First-principles data

At the PBE level, Ru₂SnSeS₂ (space group #7) (+2% (010) biaxial strain, out-of-plane dimension fixed) shows a mean NN distance of 2.401 Å, a min. Ru–1NN distance of 2.274 Å and a longest center-to-vertex distance in the Ru coordination polyhedron of 2.834 Å. At the PBE+D3 level, InSe (indium monoselenide) (space group #160) (remark: without LO-TO splitting) shows a top zone-centre optical mode of 220 cm^-1. When it is measured, the highest zone-centre phonon is 227 cm⁻¹ (gamma (layered), Raman). According to GLLB-SC, GeSiN₂O (space group #9) ((001)-plane biaxial strain: +3%) has a mh* (harmonic average over directions) of 2.683 mₑ. At the PET-OMat-S (machine-learned potential) level, SnGe3S4 (space group C2/m) (-1% biaxial strain in the (001) plane) shows an energy difference ΔE with respect to the unstrained lattice of 1.400 meV per atom and an average of the two in-plane principal stresses (tension taken as positive) of -1.089 GPa. According to LAK, monoclinic aluminum niobate (space group #12) (uniaxial strain ε = -2.4% along [100]) has an energy difference ΔE with respect to the unstrained lattice of 5.516 meV per atom and an applied uniaxial stress (σ > 0 for tension) of -5.813 GPa. According to PBE, YGaAlN₃ (space group #8) has an ε(0) of 14. At the PET-OMAD-S+D3(BJ) (machine-learned potential) level, Ga₂AlPAs₂ (space group #119) shows a bulk modulus B0 of 76 GPa. At the PBE level, K2TaNbO6 (space group P4/mmm) (+2.4% uniaxial strain along [001]) shows a lowest zone-centre optic mode frequency (negative when imaginary) of -278.5 cm^-1. According to r2SCAN, In3GaN3As (space group P3m1) (+2% biaxial strain in the (11-20) plane) has an average volume per atom of 17 A^3/atom. At the PBE level, LiCuIBr (space group #160) shows a polycrystalline shear modulus in the Voigt-Reuss-Hill approximation of 8.70 GPa, an E_VRH of 23.48 GPa, a C11 of 41.75 GPa, a C12 of 19.87 GPa and a C13 of 16.22 GPa. According to PBEsol, Mg₂Zn₃O₅ (space group #160) has a unit-cell edge length a of 3.232 Å, a cell parameter along the c axis of 39.31 Å, a mass per unit volume of 4.549 g/cc, a mean NN distance of 1.970 Å, a min. Zn–1NN distance of 1.970 Å and a longest center-to-vertex distance in the Zn coordination polyhedron of 1.985 Å. At the HSE06@PBE level, a 2D form of MoS₂ (molybdenum disulfide) (+0.8% in-plane biaxial strain) shows a calculated Eg (direct) of 2.216 eV. At the MACE-MPA-0 (machine-learned potential) level, fluorite-type CoSi2 (space group Fm-3m) (+1.5% uniaxial strain along [110]) (remark: without LO-TO splitting) shows a top zone-centre optical mode of 324 cm^-1. According to PBEsol, monoclinic lanthanum tantalate (uniaxial strain ε = +0.75% along [100]) has an average volume per atom of 13 A^3/atom. In the lab, unstrained LaTaO4 (P21/c) shows a volume of 13.59 Å³/atom (diffraction). At the GFN1-xTB (tight binding) level, CuAu-ordered GaInP₂ (space group #115) (remark: without LO-TO splitting) shows a top zone-centre optical mode of 334 cm^-1. Experiment gives GaInP2 (alloy, F-43m) a highest zone-centre phonon of 372 cm⁻¹ (infrared transmission). At the PET-OMat-S (machine-learned potential) level, L12 MnNi₃ ((111)-plane biaxial strain: +1%) shows an average volume per atom of 11 A^3/atom. In experiments on unstrained MnNi3 (Pm-3m), the volume is 11.60 Å³/atom (diffraction). According to HSE06@PBE, m-zirconia has a calculated Eg (direct) of 5.591 eV. Experiment gives it a smallest direct gap of 5.3 eV (monoclinic, electron energy loss spectroscopy). At the AM05+U level, MnAl₂Te₄ (space group #42) (-2.4% (001) biaxial strain, out-of-plane dimension fixed) shows a total magnetic moment per atom of 0.0 Bohr magnetons per atom. At the LDA level, Mn₂NAs (space group #187) shows a DOS near EF (about ±0.2 eV) of 0.730 states/eV per atom, an avg. Fermi velocity vF of 2.483 10⁵ m/s, a spin polarization near EF of -4.90 % and a largest local magnetic moment (spin contribution) of 1.257 μ_B. At the HSEsol level, SrHfO₃ (strontium hafnate) (space group #38) (pressure: 10 GPa) shows a calculated Eg (direct) of 5.602 eV. In the lab, SrHfO3 (Pnma) shows a band gap of 6.1 eV (film, spectroscopic ellipsometry). According to GFN1-xTB (tight binding), Si₂C₃ (space group #160) (pressure: 3 GPa) (remark: doubtful: it relaxed to a cell whose proportions differ from the given one's by over 8%) has a DOS near EF (about ±0.2 eV) of 0.173 states/eV per atom. According to LDA, ScSb₃Se₃Te₃ (space group #8) (pressure: 3 GPa) has an average volume per atom of 26 A^3/atom. According to GFN1-xTB (tight binding), Al5P2As3 (space group Cm) has a bulk modulus B0 of 68 GPa. According to PET-OMAD-S+D3(BJ) (machine-learned potential), Bi₂Sb₂Se₃STe₂ (space group #160) has a polycrystalline shear modulus in the Voigt-Reuss-Hill approximation of 25.28 GPa, an E_VRH of 64.13 GPa, a highest Γ-point phonon frequency of the simulation cell of 222.3 cm^-1, a relative energy E_rel (reference: Pm ordering) of -1.749 meV per atom and a Poisson's ratio (Hill) of 0.269. According to PET-OMAD-S (machine-learned potential), MgGeN2 (space group P3m1) (+1% biaxial strain in the (0001) plane) has an average volume per atom of 12 A^3/atom. At the r2SCAN level, rutile hafnium oxide shows an E_form of -3.8 eV per atom. As measured, HfO2 (monoclinic, P21/c) has a formation enthalpy of -1144.7 kJ/mol (298 K). At the PBE level, CuZnAs (space group #216) ((001)-plane biaxial strain: +1%) shows an average volume per atom of 18 A^3/atom. At the Tersoff (force field) level, GaN (gallium nitride) shows an average volume per atom of 11 A^3/atom. When GaN (P63mc) is measured, the volume is 11.52 Å³/atom (diffraction). According to r2SCAN+rVV10, MgHg₃Zn₂O₆ (space group #156) has an E_form of -1.1 eV per atom. According to PBE, SiO₂ (silica) (space group #15) ((010)-plane biaxial strain: -0.8%) has a longest center-to-vertex distance in the O coordination polyhedron of 1.638 Å and a relative change in the (010) interplanar spacing of -0.338 %. At the LDA level, Mn₃Ni₂AgP₃ (space group #38) (remark: doubtful: it includes the strain energy of another functional's geometry) shows an E_form of -0.3 eV per atom. At the LDA level, Co₄HfNbSi₄ (space group #65) ((010)-plane biaxial strain: +2.4%) shows a DOS near EF (about ±0.2 eV) of 0.593 states/eV per atom, an energy difference ΔE with respect to the unstrained lattice of 16.53 meV per atom and an average of the two in-plane principal stresses (tension taken as positive) of 8.150 GPa.